At the PBEsol level, cubic strontium titanate (uniaxially strained by +0.8% along [111]) (remark: without LO-TO splitting) shows a top zone-centre optical mode of 534 1/cm. Experimentally, unstrained SrTiO3 (cubic perovskite, Pm-3m) has a highest zone-centre phonon of 546.1 cm⁻¹ (single crystal, 300 K, FTIR reflectivity).
According to PBE, rhombohedral ZnGeN₂ (zinc germanium nitride) in R3m (+0.75% shear deformation between [112̄0] and [11̄00]) (remark: without LO-TO splitting) has a top zone-centre optical mode of 741 1/cm. When unstrained ZnGeN2 (Pna21) is measured, the highest zone-centre phonon is 785.9 cm⁻¹ (single crystal, polarized micro-Raman).